compound  space group  system  theory  volume per atom [Å3/atom]  experiment
ScRhGe  P-62m  +0.8% uniaxial strain along [11-20]  SevenNet-l3i5 (machine-learned potential)  16.8  -
PdS2Br6  P-1, triclinic  -  SCAN+rVV10  28.2  -
AuPd4  I4/mmm, tetragonal  -  r2SCAN meta-GGA  15.4  -
L12 TiPt3  Pm-3m, cubic  +0.5% uniaxial strain along [001]  optB88-vdW  15.5  unstrained TiPt3 (Pm-3m): volume 14.80 Å³/atom (diffraction)
SrMg2Ir4Si4  I-42m, tetragonal  -2% uniaxial strain along [100]  GGA-PBEsol  17.6  -
ordered Cd0.2Zn0.8O  Immm, orthorhombic  +1.5% uniaxial strain along [010]  DFT-LDA  10.1  -
Hf2NbGe2  P4/mbm  -  r2SCAN+SOC  18.0  -
K2Ti4O9  C2/m, monoclinic  +1.2% uniaxial strain along [010]  r2SCAN meta-GGA  13.3  -